First-principles data

| crystal | symmetry | system | method | remark | result | experiment |
|---|---|---|---|---|---|---|
| As2Mg4PRb | P4/mmm | cell parameters taken from CsMg4PAs2 | r2SCAN | - | calculated bandgap energy 1.72 eV | - |
| Al2F8Hf | C2/m | +2% (010) biaxial strain, out-of-plane dimension fixed | SevenNet-0 (machine-learned potential) | - | elastic strain energy 4.860 meV atom⁻¹; mean biaxial stress (tension positive) 2.652 GPa | - |
| InAl2 | P-3m1 | -3% biaxial strain in the (0001) plane, other dimensions held | PET-MAD-S 1.6 (machine-learned potential) | without LO-TO splitting | highest phonon wavenumber at q = 0 (without LO–TO splitting) 314 1/cm | - |
| CGe4Si3 | R3m | biaxially strained by -1.5% in the (11-20) plane | PET-OMat-S (machine-learned potential) | - | cell volume per atom 19.1 Å3/atom | - |
| BaBr4H2Sr | P1 | P1 ordered phase, 67% dissimilar pairs | PBEsol | - | formation energy from the elements -1.75 eV/atom | - |
| Al2Co3Nb | P4/mmm | - | PBEsol | - | formation energy from the elements -0.47 eV/atom | - |
| CNNaO | R3m | biaxially strained by +2.4% in the (0001) plane | SevenNet-0 (machine-learned potential) | - | cell volume per atom 15.3 Å3/atom | unstrained CNNaO (R3m): volume 13.93 Å³/atom (diffraction) |
| Cu4Pb4SSe4Te | P-1 | biaxially strained by -2.4% in the (100) plane | r2SCAN | - | cell volume per atom 23.4 Å3/atom | - |
| CoFeTi2 | P4/mmm | - | LDA | - | near-Fermi-level density of states (DOS, window half-width ≈ 0.2 eV) 1.001 states/eV per atom; mean Fermi speed 2.631 10⁵ m/s; maximum local spin moment 0.000 μB | - |
| HfO8SiSn2 | Pmmn | - | SevenNet-0 (machine-learned potential) | - | cell volume per atom 11.4 Å3/atom | - |
| tantalum metal | Fd-3m | - | revTPSS | - | cell volume per atom 18.3 Å3/atom | Ta (P-421m): volume 18.41 Å³/atom (diffraction) |
| CdHg2MgSe4 | R3m | R3m ordered phase, 10% dissimilar pairs | HSE06 | - | cell volume per atom 28.6 Å3/atom | - |
| SnTi8 | I4/mmm | - | r2SCAN | - | formation energy from the elements -0.13 eV/atom | - |
| F3HgTl | Pm-3m | - | PBEsol | - | direction-averaged optical dielectric constant 3.804; strong optical absorption onset E_onset at 10 μm⁻¹ 3.508 eV; reflectance R at λ = 589 nm 12.85 %; RI at 589 nm 2.117; k at 589 nm 0.000; RI at 193 nm 2.005 | - |
| CPbSi8 | R3m | - | r2SCAN+SOC | - | cell volume per atom 19.7 Å3/atom | - |
| Bi3O16SbV4 | P2 | biaxially strained by +1.6% in the (100) plane | HSE06 | - | calculated bandgap energy 3.06 eV | - |
| ClI2Na3 | Imm2 | - | r2SCAN | - | cell volume per atom 38.3 Å3/atom | - |
| CoCuMg2O6 | R3 | cell parameters taken from Mg2IrCuO6 | optPBE-vdW | - | magnetic moment per atom 0.30 Bohr magnetons per atom | - |
| C4H9PO4Se | Pc | - | HSE06+D3 | - | cell volume per atom 11.3 Å3/atom | - |
| AsMg2O6Y | R3 | - | LDA | doubtful | orientationally averaged effective hole mass (harmonic average) 3.624 m₀ | - |
| GaN2Sc | P-3m1 | - | rev-vdW-DF2 | - | effective mass of electrons 0.23 m₀ | - |
| Cl4GeLi2 | I4/mmm | cell parameters taken from Li2GeBr4 | HSE06 | - | calculated bandgap energy 2.60 eV | - |
| CrIr3 | Cmcm | - | r2SCAN | doubtful: a missing or small moment may come from starting with too little spin, or none | near-Fermi-level density of states (DOS, window half-width ≈ 0.4 eV) 0.846 states/eV per atom | - |
| CoCu5Pt | R3m | biaxially strained by +2.4% in the (0001) plane | HSEsol | - | calculated bandgap energy 0.00 eV | - |
| Pd3Te8 | R-3 | [0001] axis strained uniaxially by +0.8% | optB88-vdW | - | near-Fermi-level density of states (DOS, window half-width ≈ 0.4 eV) 0.539 states/eV per atom | - |
| Zr2HgAl | P4/mmm | - | PBEsol | - | cell volume per atom 19.6 Å3/atom | - |
| AsBa2BiCu | Cmc21 | - | r2SCAN | - | calculated bandgap energy 0.00 eV | - |
| Ge3H10Cl2N2O4 | P-1 | - | r2SCAN+D3(BJ) | doubtful | orientationally averaged effective hole mass (harmonic average) 5.775 m₀ | - |
| r-BN | R3m | +3% shear strain between [1-100] and [11-20] | HSE06 | - | calculated Eg (direct) 6.108 eV | BN (hexagonal (layered), P63/mmc): smallest direct gap 6.42 eV (film, 300 K, photocurrent excitation spectroscopy) |
| C2Nb3P2Sc | P3m1 | [1-100] axis strained uniaxially by +0.5% | HISS | - | calculated bandgap energy 0.00 eV | - |
| C14H24Si2 | C2/m | - | mTASK | doubtful | orientationally averaged effective hole mass (harmonic average) 4.117 m₀ | - |
| HgPbSe4Sn2 | Imma | Imma ordered phase, 46% dissimilar pairs | r2SCAN | - | energy relative to the ordered P2/m structure -0.052 meV atom⁻¹ | - |